DFT results

According to DFT (PBEsol), wurtzite beryllium telluride (No. 186) (-1.5% equibiaxial strain in (0001)) has a lowest optical phonon at the zone centre (negative if imaginary) of 65.56 cm⁻¹ and a mean electronic relative permittivity of 7.560. In the lab, unstrained BeTe (F-43m) shows an electronic permittivity of 6.9.
According to DFT (r2SCAN), ordered CdS0.6Se0.4 (No. 160) (+1% equibiaxial strain in (0001)) has a lowest optical phonon at the zone centre (negative if imaginary) of 25.69 cm⁻¹.
According to DFT-LDA, full-Heusler VMn2Si (remark: doubtful) has a volume of 10.7 Å³ per atom.
According to DFT (r2SCAN), ordered Ga0.75Al0.25Sb0.5As0.5 (No. 25) ((100) biaxial strain, ε∥ = +3%, ε⊥ = 0) has an energy relative to the unstrained cell of 20.43 meV/atom and a mean in-plane stress, positive in tension of 4.045 GPa.
At the DFT (PBE) level, Si2 Sn1 (No. 8) (lattice fixed to that of GeSi2) (remark: doubtful) shows a density of states within about 0.4 eV of the Fermi level of 0.079 states/eV per atom.
According to DFT (PBEsol), chromium (No. 229) has a volume of 11.1 Å³ per atom. When Cr (Im-3m) is measured, the volume is 11.99 Å³/atom (diffraction).
According to SevenNet-l3i5 (machine-learned potential), Pb3 Si2 Sn3 (No. 156) has an elastic constant C44 of 7.39 GPa.
According to PET-OMAD-S (machine-learned potential), silicon carbide (No. 186) (+0.8% equibiaxial strain in (0001)) has an energy relative to the unstrained cell of 2.324 meV/atom and a mean in-plane stress, positive in tension of 4.429 GPa.
At the DFT (r2SCAN) level, bismuth arsenide (No. 160) shows a volume of 28.7 Å³ per atom.
According to GFN1-xTB (tight binding), anatase titanium dioxide (No. 141) ((001) biaxial strain, ε∥ = +1.5%, ε⊥ = 0) has an energy relative to the unstrained cell of 4.936 meV/atom and a mean in-plane stress, positive in tension of 4.938 GPa.
At the WC level, Hf1 Nb2 O9 Pb3 (No. 65) (-1% equibiaxial strain in (100)) shows a calculated band gap of 0.00 eV.
At the GW (G0W0 from PBE) level, B1 O4 Sb1 (No. 82) shows a calculated smallest direct gap of 5.170 eV.